Simulation summary

Crystal; Symmetry; System; Theory; Remark; Result; experimental value
orthorhombic Ag1 In5 Y6; Cmmm; -; WC; -; density of states within about 0.4 eV of the Fermi energy 0.664 states/eV per atom; -
orthorhombic Ca2SnO4 (calcium orthostannate); Pbam; +3% biaxial strain in the (100) plane; r²SCAN; -; "energy difference ΔE with respect to the unstrained lattice 18.22 meV atom⁻¹; ⟨σ_∥⟩ (tension positive) 7.383 GPa"; -
infinite-layer CaCuO2; -; -; WC; -; "density of states within about 0.2 eV of the Fermi energy 0.176 states/eV per atom; mean carrier speed at the Fermi energy 6.687 10⁵ m/s"; -
tetragonal Bi1 Cu2 Mn1 Se4; I-42m; -; MS-PBEl; -; magnetization M 0.50 μB per atom; -
monoclinic Nb1 Te5 W1; P2_1/m; -; HSE06; -; calculated bandgap energy 0.00 eV; -
tetragonal Cu2 Ga2 Y1; P4/nmm; -; PBEsol; -; average volume per atom 16.5 Å³/atom; -
Bi4SSeTe4; R3m; +1% uniaxial strain along [11-20]; rev-vdW-DF2; -; average volume per atom 32.2 Å³/atom; -
cubic Al1 C2 Sn1 Ti6; Fm-3m; -; HISS; -; density of states within about 0.2 eV of the Fermi energy 0.442 states/eV per atom; -
monoclinic Au2 Bi2 Na1 Rb3; Pm; -; PBEsol+D3(BJ); doubtful: it includes the strain energy of another functional's geometry; ΔE_f -0.31 eV per atom; -
spinel cobalt chromite; -; -; PBEsol; not the ground state; average volume per atom 10.2 Å³/atom; volume = 10.34 Å³/atom (diffraction)
triclinic Au1 Mn1 Rh4; P-1; -; HSE06; -; "density of states within about 0.4 eV of the Fermi energy 0.542 states/eV per atom; spin polarization near E_F -20.90 %; largest single-site spin moment (m_max) 4.265 μB"; -
CrBiTe2; R-3m; at 1.5 GPa; PBEsol; -; density of states within about 0.4 eV of the Fermi energy 0.469 states/eV per atom; -
C2H6Se6; P21/c; -; HSE06+D3(BJ); -; calculated bandgap energy 0.95 eV; -
cubic Ba2 Ni1 O6 Re1; Fm-3m; -; PBEsol+U; -; magnetization M 0.21 μB per atom; saturation moment per atom = 0.1 μB
orthorhombic B6 Nb4 W1; Cmmm; -; PET-OMat-S (machine-learned potential); -; ΔE_f -0.61 eV per atom; -
BaLa2FeO6; R-3; -; MACE-MPA-0 (machine-learned potential); -; bulk modulus 58 GPa; -
monoclinic Al2 Nb1 O8 Ta1; Cm; -3% biaxial strain in the (100) plane; r²SCAN; doubtful; hole effective mass m_h* harmonically averaged over directions 3.332 m0; -
CrPt3; Pmmn; -; PET-OMat-S (machine-learned potential); "not the ground state; without LO-TO splitting"; ω_max(Γ) 261 cm⁻¹; -
Ti3MoCo4; R-3m; -; r²SCAN; -; ΔE_f -0.30 eV per atom; -
Ru4Si3Ge; R3; +1.2% uniaxial strain along [1-100]; HSE06; -; average volume per atom 13.2 Å³/atom; -
ScPdSb2; P4/nmm; -; HSE12; -; calculated bandgap energy 0.00 eV; -
α-Bi2SeO5; -; +4.5% biaxial strain in the (010) plane; LDA; -; calculated bandgap energy 2.88 eV; -
HfPdSi; Pnma; +3% biaxial strain in the (001) plane, other dimensions held; HSE03; -; calculated bandgap energy 0.00 eV; -
orthorhombic Co1 Ni4 Pt1; Pmmm; -; PBEsol+DMFT; -; calculated bandgap energy 0.00 eV; -